r2SCAN gives ordered SnS1.25Se0.75 in Cm, no. 8 (Cm site ordering, fraction of unlike pairs = 33%) (remark: doubtful) a CBM effective mass of 0.33 mₑ.
PBE+U gives Co3TlO4 in I4/m a max. atomic spin moment ms of 2.600 μB.
PBE gives Al2LuScO6 in Pmma, no. 51 a maximum distance from O to its first-shell neighbors of 2.138 angstrom.
SevenNet-l3i5 (machine-learned potential) gives ordered PbS0.5Se0.5 in R-3m, no. 166 a ΔE relative to C2/m of -1.12 meV/atom.
PBE gives ordered MnAs0.25P0.75 in P-6m2, no. 187 a density of 5.873 g cm⁻³, a mean nearest-neighbour distance of 2.368 angstrom, a unit-cell edge length a of 3.402 angstrom, a cell length c of 10.94 angstrom and an average distance from the P site to its 6 nearest neighbors of 2.363 angstrom.
PBE predicts that ZnHg2Se3 in C2, no. 5 has an E_f of -0.31 eV atom⁻¹.
Measurements on SiC (P3m1) find a volume of 10.35 Å³/atom (diffraction). PBEsol predicts that 14H-SiC in P3m1, no. 156 has an atomic volume of 10.3 Å³ per atom.
LDA gives Al3Ga4N7 in R3m, no. 160 (remark: doubtful: it includes the strain energy of another functional's geometry) an E_f of -1.35 eV atom⁻¹.
HSE06@PBE gives ordered K0.5Na0.5F in R-3m, no. 166 a computed direct band gap of 8.055 eV.
PBEsol predicts that W2MoO9 in Cmmm (-2% biaxial strain in the (001) plane) has a strain energy of 18.66 meV/atom and an avg. in-plane stress (+ = tension) of -9.922 GPa.
PBE+U gives V4Bi5LiO18 in Cm, no. 8 an atomic volume of 13.1 Å³ per atom.
r2SCAN gives ReWSe4 in P-6m2, no. 187 a DOS within ~0.2 eV of EF of 0.373 states/eV per atom, a DOS spin polarization near EF of 73.20 % and a max. atomic spin moment ms of 0.780 μB.
PBEsol predicts that Li3Zn in Fm-3m has a density of 2.265 g cm⁻³, a mean nearest-neighbour distance of 2.738 angstrom, a unit-cell edge length a of 6.323 angstrom and an average distance from the Zn site to its 8 nearest neighbors of 2.738 angstrom.
LDA predicts that a 2D sheet of As2Se3 (uniaxial strain of -0.8% parallel to the shortest primitive vector) has an ionisation energy of 5.38 eV.
HSE06@PBE predicts that ordered AlTe0.25Se0.25S0.5 in P3m1, no. 156 has a computed band gap Eg of 1.18 eV.
PBEsol predicts that VTaN2 in Pmm2, no. 25 (remark: doubtful) has a DOS within ~0.2 eV of EF of 0.096 states/eV per atom.